Simulation summary

rubidium chromium oxide Rb$_{3}$CrO$_{4}$ (I$\bar{4}$2m) by r2SCAN meta-GGA => formation energy from the elements -1.93 eV atom⁻¹
copper silicide CuSi$_{2}$ (Fm$\bar{3}$m) by DFT (PBEsol) (remark: without LO-TO splitting) => top zone-centre optical mode 238 cm^-1
RbSbTe2 (R3m) by r2SCAN meta-GGA (remark: without LO-TO splitting) => top zone-centre optical mode 153 cm^-1
D019 MoIr$_{3}$, +3% uniaxial strain parallel to [1$\bar{1}$00] by WC => electronic density of states near the Fermi level (within about 0.2 eV) 0.627 states/eV per atom
Be$_{3}$Cd$_{3}$SeTe$_{5}$ (P3m1) by DFT (PBEsol) => softest optical mode frequency at q = 0 (negative if unstable) 21.17 cm^-1
Sr2OPo (P4/nmm) by DFT (PBEsol) => static ε$_{r}$ 14.4
lead tin telluride PbSnTe$_{2}$ (Pmmm) by PET-OMat-S (machine-learned potential) => energy relative to the Pmm2 ordering 0.427 meV atom⁻¹
zinc nickel bromide ZnNi$_{2}$Br$_{6}$ (P$\bar{3}$1m) by rVV10 (remark: doubtful) => CBM effective mass 1.28 m0
indium gallium aluminum antimonide In$_{5}$GaAlSb$_{7}$ (R3m) by r2SCAN meta-GGA => density 6.716 g/cm³, avg. NN distance r$_{NN}$ 2.965 Å, cell length a 4.252 Å, lattice constant c 72.16 Å, average distance from the Sb site to its 6 nearest neighbors 2.999 Å
gadolinium scandium oxide Gd$_{2}$ScO$_{2}$ (I4/mmm) by MVS => net spin moment 3.27 μ_B/atom
InBN$_{2}$ (P3m1), in the unit cell of GaBN$_{2}$ by r2SCAN meta-GGA => calculated smallest valence-to-conduction band gap at the same k-point 1.932 eV
Cs2NaFeF6 (Fm-3m) by TPSS => max. atomic spin moment m$_{s}$ 4.170 Bohr magnetons
Fe3GaZn2 (P4/mmm) by DFT (PBEsol) => density 8.448 g/cm³, avg. NN distance r$_{NN}$ 2.506 Å, cell length a 3.029 Å, lattice constant c 7.887 Å, average distance from the Zn site to its 8 nearest neighbors 2.519 Å
Sr2Ta2O7 (Cmc21) by TASK => calculated band gap 3.98 eV [experiment: Sr2Ta2O7 (Cmcm): band gap 4.6 eV]
K2Sb2SSe3 (P1), at 8 GPa by HSE12s => calculated smallest valence-to-conduction band gap at the same k-point 1.247 eV
ZrMo$_{3}$S$_{5}$Te$_{3}$ (P3m1) by PBEsol+DMFT => calculated band gap 0.00 eV
C38H52N2S2 (P-1) by HSE06+D3 => V/N 8.6 A^3/atom [experiment: volume 8.95 Å³/atom (100 K, diffraction)]
Al$_{4}$GaN$_{4}$As (I$\bar{4}$m2), -1.5% uniaxial strain parallel to [001] by r2SCAN meta-GGA => calculated band gap 0.00 eV
Ga$_{6}$As$_{5}$Sb (Pm) by MACE-MPA-0+D3(BJ) (machine-learned potential) => formation energy from the elements -0.27 eV atom⁻¹
CuV2O6 (P-1), -2.4% biaxial strain in the (001) plane by DFT (PBEsol) => V/N 12.3 A^3/atom
MnPd2 (Cmcm) by MS-PBEl (remark: not the ground state) => electronic density of states near the Fermi level (within about 0.2 eV) 0.472 states/eV per atom, spin polarisation of the electronic states near the Fermi level -15.07 %, max. atomic spin moment m$_{s}$ 4.076 Bohr magnetons [experiment: MnPd2 (orthorhombic, Pnma): ordered moment 4 μB (powder, for Mn, sample with 32 at% Mn, neutron diffraction)]
zirconium iron nickel antimonide Zr$_{4}$FeNiSb$_{2}$ (Pm), in the unit cell of Zr$_{4}$FeNiAs$_{2}$ by HSE06 hybrid DFT => electronic density of states near the Fermi level (within about 0.2 eV) 0.520 states/eV per atom
TaAs (I41md), +1% uniaxial strain along [100] by r2SCAN meta-GGA => calculated band gap 0.00 eV
In3AlAs2Sb2 (P3m1) by PET-OMAD-S (machine-learned potential) (remark: without LO-TO splitting) => top zone-centre optical mode 332 cm^-1
Fe$_{7}$Co$_{2}$ intermetallic (P$\bar{3}$m1), (0001) biaxial strain, ε = +1.5% by HSEsol => net spin moment 2.58 μ_B/atom
alpha-Li$_{3}$N, +2.4% biaxial (0001) strain at constant perpendicular cell length by GW (G0W0 from PBE) => calculated smallest valence-to-conduction band gap at the same k-point 1.901 eV
Li$_{8}$Ga intermetallic (I4/mmm) by HSE06 hybrid DFT (remark: doubtful: it includes the strain energy of another functional's geometry) => formation energy from the elements -0.09 eV atom⁻¹
nickel gold sulfide Ni$_{3}$AuS (Pm$\bar{3}$m) by HSE06 hybrid DFT => calculated band gap 0.00 eV
Ge$_{3}$N (Cmmm) by r2SCAN+rVV10 => V/N 34.5 A^3/atom
BaAuZn$_{2}$Pb intermetallic (I4mm) by r2SCAN+rVV10 (remark: doubtful: it includes the strain energy of another functional's geometry) => formation energy from the elements -0.43 eV atom⁻¹
Bi2AsS2 (C2/m) by DFT (PBEsol) (remark: doubtful: the gap is so narrow that the bands may be crossed or inverted) => calculated band gap 0.11 eV
Mg$_{4}$Pd$_{3}$Au intermetallic (R$\bar{3}$m) by PET-MAD-S 1.6 (machine-learned potential) => Voigt–Reuss–Hill shear modulus 25.03 GPa, Hill-averaged Young's modulus 68.70 GPa, elastic stiffness constant C$_{11}$ 149.4 GPa, elastic stiffness constant C$_{12}$ 68.73 GPa, elastic stiffness constant C$_{13}$ 50.94 GPa, elastic stiffness constant C$_{33}$ 166.3 GPa